According to r2SCAN+rVV10, V16Mo16O87Te (space group Cm) has a volumetric mass density of 3.84 g cm⁻³, an E_compound − E_competing phases of 106 meV/atom and a cohesive energy of the solid of 5.72 eV per atom.

According to r2SCAN, trigonal MnNi3Sn2 (space group P-3m1, #164) has a formation enthalpy of -0.17 eV per atom.

At the r2SCAN+rVV10 level, tetragonal BaMgTe2 (space group I-42d, #122) shows a V/N of 36.6 A^3/atom.

At the r2SCAN level, hexagonal LiP3H2 (space group P6_122, #178) shows a volumetric mass density of 1.61 g cm⁻³ and a cohesive energy of the solid of 2.96 eV per atom.

At the r2SCAN level, tetragonal Sc7Ge3S4 (space group I4/mmm, #139) shows a rigidity modulus of 57 GPa and a Young's modulus (Y) of 142 GPa.

According to r2SCAN, triclinic TlSr2InV2O10 (space group P-1, #2) has a formation enthalpy of -2.48 eV per atom.

According to an optimally tuned hybrid (PBE-based, with a spin-orbit correction), CaMg2Zr3N6 (space group Fddd) has a computed difference between the minimum direct gap and the fundamental gap with the optimally tuned hybrid functional of 0.00 eV.

At the r2SCAN+U+rVV10 level, trigonal Pb2NiF6 (space group P-3, #147) shows a formation enthalpy of -2.47 eV per atom.

At the r2SCAN+rVV10 level, rhombohedral Sr3(BO3)2 (space group R-3c, #167) shows a magnetic moment of 0.00 μ_B/atom.

At the r2SCAN+rVV10 level, rhombohedral Ba9Sb2Te6 (space group R-3, #148) shows a compression modulus of 26 GPa.

According to r2SCANh, triclinic Bi4Ge5RuO18 (space group P1, #1) has a computed min. direct gap of 2.36 eV and a volumetric mass density of 6.39 g cm⁻³.

According to r2SCAN, hexagonal Ca3AlP3 (space group P6_3/m, #176) has a magnetic moment of 0.00 μ_B/atom.

At the a hybrid's calculation of manganese's light (HSE06 ΔSCF on r2SCAN+U's structure, scaled to measurement) level, monoclinic Ag2Cd2P3S9 (space group C2/m, #12) shows an emission energy Eem of Mn²⁺ of 1.39 eV.

At the r2SCAN level, orthorhombic Sr2BeMnO5 (space group Imma, #74) shows a V/N of 11.3 A^3/atom.

According to PBEsol, B2Po2O7 (space group C2/m) has a formation enthalpy of -1.60 eV per atom.

According to r2SCAN+rVV10, the (100) surface of orthorhombic Ba2BiAlS5 (space group Pnma, #62) has a surface energy γ of 0.53 J/m².

At the r2SCAN level, the (010) surface of monoclinic Fe3Al4 (space group C2/m, #12) shows a surface energy γ of 2.00 J/m².

According to r2SCAN, the (010) surface of orthorhombic IrPS (space group Pca2_1, #29) (remark: on (010), next to Ir and S) has a r2SCAN H2(g) dissociative chemisorption barrier of 0.61 eV, a r2SCAN activation energy for dissociation of adsorbed H2 of 1.09 eV, a H2 dissociation TS energy (r2SCAN) of 0.61 eV and a r²SCAN co-adsorption energy of adjacent H2 fragments of 0.06 eV.

According to r2SCAN+rVV10, the (110) surface of orthorhombic Ba2BiInS5 (space group Cmc2_1, #36) has a surface energy γ of 0.74 J/m².

According to HSE06, cubic ordered Ge0.125Si0.875 (space group P-43m, #215) has a magnetic moment of 0.00 μ_B/atom.

At the r2SCAN level, triclinic Ba3(O2)4 (space group P-1, #2) shows a volumetric mass density of 4.79 g cm⁻³ and a cohesive energy of the solid of 4.29 eV per atom.

At the PET-MAD level, the (012) surface of MgNi2O4 (space group Pmma) shows a non-dissociative CH4 adsorption energy for structures optimised and evaluated with a machine-learning interatomic potential of -0.20 eV.

According to r2SCAN+rVV10, the (010) surface of orthorhombic In2SiSe4 (space group I222, #23) has an ionization potential of 5.59 eV.

According to r2SCAN, trigonal Hf4Ti3In2PbB6N2 (space group P3m1, #156) has a V/N of 13.3 A^3/atom.